With PBEsol, we obtain for tetragonal ordered Ga$_{0.8}$Al$_{0.2}$As (space group I$\bar{4}$, no. 82) a computed energy band gap of 0.7 eV. Measurements on Ga0.8Al0.2As (alloy, F-43m) find a band gap of 1.7 eV (film, host layers of quantum well solar cell).

Calculations on NaMg3ZnPAs2 (space group Pmm2) with LAK (remark: doubtful) yield a directionally averaged hole effective mass (harmonic mean) of 0.419 mₑ.

Calculations on tetragonal Fe$_2$BaPAs (space group I4mm, no. 107) with PET-OMat-S (machine-learned potential) yield a C$_{44}$ of 40.23 GPa, a ν (Hill average) of 0.257, a longitudinal sound velocity v$_l$ (polycrystalline) of 4.720 km s⁻¹, a polycrystalline shear wave velocity of 2.700 km s⁻¹ and a θ$_D$ from elastic constants of 333.7 K.

With MACE-MPA-0 (machine-learned potential), we obtain for orthorhombic Mn$_2$C (space group Pnnm, no. 58) (remark: without LO-TO splitting) a highest phonon wavenumber at q = 0 (without LO–TO splitting) of 586 1/cm.

With vdW-DF-cx, we obtain for cubic PbOsVLi (space group F$\bar{4}$3m, no. 216) a bulk modulus B of 166 GPa.

With HISS+SOC, we obtain for tetragonal ordered In$_{0.75}$Al$_{0.25}$P (space group I$\bar{4}$2m, no. 121) ((100) biaxial strain, ε = -0.8%) a computed energy band gap of 2.4 eV. Measurements on In0.75Al0.25P (alloy, P63mc) find a band gap of 2.05 eV (nanostructure, 300 K, cathodoluminescence).

With r2SCAN, we obtain for monoclinic La$_4$Mg$_3$Ca$_3$ (space group P2/m, no. 10) (remark: doubtful: the cell and its end members may not have kept one structure) an energy of mixing ΔE$_{mix}$ (reference states: Ca$_3$La$_2$ and Mg$_3$La$_2$, both in space group R$\bar{3}$m) of -64.36 meV atom⁻¹.

With MACE-MPA-0 (machine-learned potential), we obtain for orthorhombic AlGa$_3$P$_3$N (space group Pmm2, no. 25) a ΔH$_f$ of -0.5 eV per atom.

With HSE06, we obtain for MgCu2GeSeTe3 (space group Cm) (on the lattice of MgCu2SiSeTe3) a computed energy band gap of 1.0 eV.

With PBEsol, we obtain for tetragonal Al$_4$Ru$_3$Fe (space group P4/mmm, no. 123) an atomic volume of 13 Å^3/atom.

Calculations on MnP-type WP (space group Pnma, no. 62) with LDA yield a near-Fermi-level density of states (DOS, window half-width ≈ 0.2 eV) of 0.394 states/eV per atom.

Calculations on tetragonal Zn$_2$LiAu$_3$ (space group P4/mmm, no. 123) with HSE06 yield a computed energy band gap of 0.0 eV.

Calculations on Li2InAlSeS3 (space group P1) with HSE06 yield a computed E$_g$ (direct) of 3.750 eV.

Calculations on tetragonal Fe$_3$V (space group I4/mmm, no. 139) with PBEsol (remark: doubtful; without LO-TO splitting) yield a highest phonon wavenumber at q = 0 (without LO–TO splitting) of 337 1/cm.

Calculations on Sc2Se2Te (space group Immm) with WC yield a directionally averaged hole effective mass (harmonic mean) of 0.229 mₑ.

Calculations on CrB-type YGe (space group Cmcm) (+0.8% biaxial strain in the (001) plane) with LDA yield a near-Fermi-level density of states (DOS, window half-width ≈ 0.2 eV) of 0.479 states/eV per atom, a mean carrier speed at the Fermi energy of 4.682 10⁵ m/s, an energy difference ΔE with respect to the unstrained lattice of 1.382 meV atom⁻¹ and an average in-plane stress (σ$_{xx}$ + σ$_{yy}$)/2 (tensile > 0) of 1.528 GPa.